Simulation summary

wurtzite GaAs [P63mc], (10-10) surface, 13.8 Å film | PBE0@PBE | electron affinity (EA) 3.45 eV; vs measured: GaAs (F-43m): electron affinity = 4.07 eV (300 K)
ZrWC₂ (112̄0) [No. 187], 7.6 Å film | AM05 | DOS near EF (about ±0.2 eV) 0.489 states/eV per atom
ordered AlAs₀.₅Sb₀.₅ [No. 115] | PBE | mean atomic volume 26.9 Å^3/atom
GeSi₃C₃Sn (112̄0) [No. 156], 5.0 Å film | LDA | mean nearest-neighbor separation 1.911 angstrom | vertical distance between the film's topmost and bottommost nuclei 4.755 angstrom | minimum atomic pair distance r_min 1.691 angstrom
Mo₃CrN₄ (112̄0) [No. 187], 7.0 Å film | PBE (remark: doubtful) | surface energy σ 2.21 J/m^2
Ga5PAs2Sb2 [R3m], (11-20) surface, 6.2 Å film | PBEsol | electron affinity (EA) 4.81 eV
TiSi (1 0 0) [No. 65], 14.5 Å film | PET-OMAD-S (machine-learned potential) | surface energy σ 1.65 J/m^2
Pt₂NiCu₉ [No. 123] | PBE (remark: doubtful: it includes the strain energy of another functional's geometry) | formation energy per atom -0.03 eV per atom
SnPtSSe₃ [No. 156], P at the Se position (site 1 of 3), 1 in 12 | PBE+D3(BJ) | cell length a 3.776 angstrom | c 10.37 angstrom | ⟨dNN⟩ (dopant site, 3-fold coordination) 2.393 angstrom | ΔV_atom/V_atom -2.195 %
HfZrGeTiO₈ [No. 82] | PBE | hole effective mass mh* harmonically averaged over directions 2.101 m_0
AlAs (1 1 0), 10.1 Å film | r2SCAN | valence band maximum below the vacuum level 5.62 eV; vs measured: AlAs (F-43m): ionisation energy = 6 eV
NbMoS₃Se [No. 156], As at the Se position, 1 in 4 | PBE+D3(BJ) | DOS near EF (about ±0.4 eV) 0.406 states/eV per atom
TiNiSi4 [R-3m], neutral Ti-on-Si antisite (10-fold site), 24-atom cell, from the pure elements | PBE | E_f -0.19 eV
LaYB₄C₄ [No. 83] | PET-MAD-S 1.6 (machine-learned potential) | mean atomic volume 11.0 Å^3/atom
Bi₂InSbS₂Te₄, Zr at the Bi position (site 2 of 2) in a sheet, 1 in 4 | r2SCAN+rVV10 (remark: doubtful: it includes the strain energy of another functional's geometry) | substitution energy E_sub -2.40 eV
In₂Ga₂Se₃Te, two-dimensional crystal | PBE (remark: doubtful) | electron affinity (EA) 3.87 eV
NaLiSe [No. 216] | PBE | Hill shear modulus 12.10 GPa | Hill-averaged Young's modulus 31.76 GPa | single-crystal elastic constant C11 52.73 GPa | single-crystal elastic constant C12 16.03 GPa | single-crystal elastic constant C44 9.10 GPa
AlBN2 [Pmc21], (010) surface, 10.0 Å film | PBE | calculated bandgap 2.11 eV
SnSSe [No. 6] | HSE06@PBE | calculated bandgap 1.42 eV; vs measured: SnSSe (alloy, P-3m1): band gap = 1.59 eV (nanostructure, diffuse reflectance)
zinc-blende Si₀.₅Ge₀.₅ (1 1 0) [No. 216], 7.9 Å film, hydrogen-capped | HSE06@PBE | electron affinity (EA) 3.08 eV
Na₆S₅O [No. 143], Sr at the Na position (9-fold site), 1 in 18 | PBEsol | substitution energy E_sub -1.90 eV
ordered W₀.₅Mo₀.₅ (1 0 0) [No. 65], 9.5 Å film | PBEsol | WF 4.13 eV
ordered Ge₂.₅Si₀.₅N₄ [No. 166], S at the N position (next to 4 Ge), 1 in 16 | PBE | cell length a 5.931 angstrom | c 14.41 angstrom | ⟨dNN⟩ (dopant site, 4-fold coordination) 2.269 angstrom | ΔV_atom/V_atom 5.281 %
Ga₇Te₁₀ [No. 155], neutral Te vacancy (site 1 of 5), 34-atom cell, Te-rich | PBE+D4 (remark: doubtful: it includes the strain energy of another functional's geometry) | E_f 2.01 eV